YHfRu2 in P4/mmm, -3.6% biaxial strain in the (001) plane by DFT (PBE) => cell volume per atom 17.5 Å^3/atom
MnZnSb2O7 in C2, uniaxially strained by +1.6% along [010] by DFT (PBE) => cell volume per atom 15.1 Å^3/atom
CuPtInPb in F-43m by DFT (PBEsol) => cell volume per atom 18.7 Å^3/atom
sulvanite Cu3VS4 in P-43m by DFT (PBE) => cell volume per atom 20.0 Å^3/atom [measured: volume 19.59 Å³/atom (diffraction)]
Pb2P2S7 in C2 by DFT (PBE) (remark: doubtful: it relaxed to a cell whose proportions differ from the given one's by over 8%) => cell volume per atom 27.4 Å^3/atom
Ba2RuSnO6 in P4/mmm, -0.5% biaxial strain in the (001) plane by MACE-MPA-0 (machine-learned potential) => cell volume per atom 14.0 Å^3/atom
In8P3As5 in Pm, Pm order with 33% unlike pairs by GFN1-xTB (tight binding) => cell volume per atom 27.5 Å^3/atom
Ta2W3 in C2/m by DFT (PBEsol) => cell volume per atom 16.3 Å^3/atom